| crystal | symmetry | system | functional | remark | result | lab value |
|---|---|---|---|---|---|---|
| Ba2O6PbZr | Fm-3m | -3% equibiaxial strain in (001), other strain components zero | r2SCAN+rVV10 | doubtful | average electron effective mass 0.37 mₑ | - |
| cinnabar (mercuric sulfide) | - | - | PBEsol+D3(BJ) | - | calculated VBM–CBM gap 0.35 eV | band gap = 2.03 eV (α, direct) |
| C2CdGaSc | P-4m2 | - | DFT-PBEsol | - | V/N 15.5 Å³/atom | - |
| AgTa2 | P-3m1 | - | MACE-MPA-0 (machine-learned potential) | - | Voigt–Reuss–Hill shear modulus 36.46 GPa; Young's modulus (Voigt–Reuss–Hill average) 99.89 GPa; c11 195.1 GPa; c12 91.86 GPa; c13 77.45 GPa; c33 277.4 GPa | - |
| Al2GaLuO6 | R3 | - | DFT-PBE | - | θ_D from elastic constants 555.8 K | - |
| Cd4SSeTe2 | Pm | at p = 4 GPa | MACE-MPA-0 (machine-learned potential) | without LO-TO splitting | highest optical phonon frequency at Γ 264 cm^-1 | - |
| C2TaTi | R-3m | ε_[0001] = -1%, uniaxial | PET-OMat-S (machine-learned potential) | - | V/N 10.7 Å³/atom | - |
| C16 NiZr2 | I4/mcm | -0.8% (001) biaxial strain | DFT-PBE | - | length of lattice vector a 6.450 Å; lattice constant c 5.287 Å; mass per unit volume 7.283 g cm⁻³; nearest-neighbor distance averaged over all atoms 2.715 Å; shortest Ni–neighbor distance in the first coordination shell 2.643 Å; longest Ni bond length in the first coordination shell 2.751 Å | unstrained NiZr2 (I4/mcm): density = 7.234 g/cm³ (single crystal, 293 K); unstrained NiZr2 (I4/mcm): a = 6.49, c = 5.252 Å |
| Al2PAs | P-4m2 | - | DFT (LDA) | - | calculated minimum direct energy gap 1.399 eV | - |
| pyrite-type ruthenium diselenide | - | - | revPBE | - | V/N 18.2 Å³/atom | volume = 17.41 Å³/atom (diffraction) |
| BiGe2SbSe5 | P3m1 | - | rev-vdW-DF2 | - | mass per unit volume 6.277 g cm⁻³; nearest-neighbor distance averaged over all atoms 2.830 Å; length of lattice vector a 4.056 Å; lattice constant c 16.17 Å; average Bi-site bond length (6 nearest neighbors) 2.971 Å | - |
| hematite (iron(III) oxide) | - | +3% (0001) biaxial strain | DFT-PBE | doubtful: the run may have ended in a false, metastable or unconverged electronic or spin state | hole effective mass m_h* harmonically averaged over directions 1.175 mₑ; max. atomic spin moment m_s 3.667 μB | unstrained Fe2O3 (α, R-3c): ordered moment = 4.9 μB (for Fe, 4.2 K) |
| elemental silver (Ag) | Im-3m | - | DFT-PBE | - | mean density of states in a window of roughly ±0.2 eV centred on E_F 0.268 states/eV per atom; average electron speed at the Fermi level 14.15 10⁵ m/s | - |
| GeSSe | - | two-dimensional crystal | DFT-HSE06 | doubtful | E_vac − E_CBM 5.77 eV | - |
| C7Ge5 | P3m1 | at p = 1 GPa | r2SCAN+rVV10 | - | calculated VBM–CBM gap 0.00 eV | - |
| Sr2MgReO6 | Fm-3m | - | DFT-PBE | - | mean density of states in a window of roughly ±0.2 eV centred on E_F 0.374 states/eV per atom; degree of spin polarisation around E_F 75.20 %; max. atomic spin moment m_s 0.418 μB | - |
| FeNaO6Y2 | R-3 | - | PBE0 | - | net magnetic moment μ 0.30 μB/atom | - |
| In3Li2PbSn2 | Pmmm | - | DFT-PBE | - | formation energy from the elements -0.14 eV atom⁻¹ | - |
| Ge3V | Pm-3n | ε_[111] = +0.75%, uniaxial | DFT-PBEsol | - | net magnetic moment μ 0.38 μB/atom | - |
| Bi2CuScSe5 | P3m1 | - | PBE+D3(BJ) | - | formation energy from the elements -0.64 eV atom⁻¹ | - |
| Bi3CoLu3Pt2 | Imm2 | - | DFT-PBEsol | - | V/N 22.7 Å³/atom | - |
| WTaAg2 | Imm2 | - | DFT-r2SCAN | - | mean density of states in a window of roughly ±0.2 eV centred on E_F 0.879 states/eV per atom; average electron speed at the Fermi level 2.850 10⁵ m/s | - |
| cesium chloride (CsCl) | Pm-3m | keeping the CsBr lattice | GW (G₀W₀@LDA) | - | calculated VBM–CBM gap 7.04 eV | unstrained CsCl (CsCl type, Pm-3m): band gap = 8.3 eV (mostly low-temperature values) |
| ordered Hg0.5Zn0.5Se | P-3m1 | - | DFT-HSE06 | - | calculated minimum direct energy gap 1.213 eV | - |
| V2TaNbO8 | C2/m | - | DFT (LDA) | - | mean density of states in a window of roughly ±0.4 eV centred on E_F 0.576 states/eV per atom; degree of spin polarisation around E_F 66.38 % | - |
| palmierite-type Ba3Nb2O8 | R-3m | +1.5% uniaxial strain along [1-100] | DFT-r2SCAN | - | ⟨ε_⊥⟩ -0.398 % | - |
| GeSi5 | I-4m2 | -1.5% biaxial strain in the (110) plane | GFN1-xTB (tight binding) | - | calculated VBM–CBM gap 0.35 eV | - |
| rocksalt zinc(II) oxide | Fm-3m | -3% equibiaxial strain in (110), other strain components zero | HSE06@PBE | - | calculated VBM–CBM gap 2.75 eV | unstrained ZnO (P63mc): band gap = 3.4 eV (298 K) |
| yttrium niobate (YNbO4) | P21 | - | DFT-PBEsol | - | formation energy from the elements -3.17 eV atom⁻¹ | - |
| CrMoCN | P3m1 | +2% biaxial strain in the (0001) plane | PBE+rVV10L | - | net magnetic moment μ 0.19 μB/atom | - |
| indium(I) iodide (InI) | - | two-dimensional crystal | DFT (LDA) | - | ionization potential (IP) 4.83 eV | - |
| CoInRuTa | P4mm | - | PET-OMat-S (machine-learned potential) | - | c44 76.30 GPa; ν (Hill average) 0.316; polycrystalline P-wave velocity 4.653 km s⁻¹; v_t (polycrystal) 2.411 km s⁻¹; θ_D from elastic constants 320.6 K | - |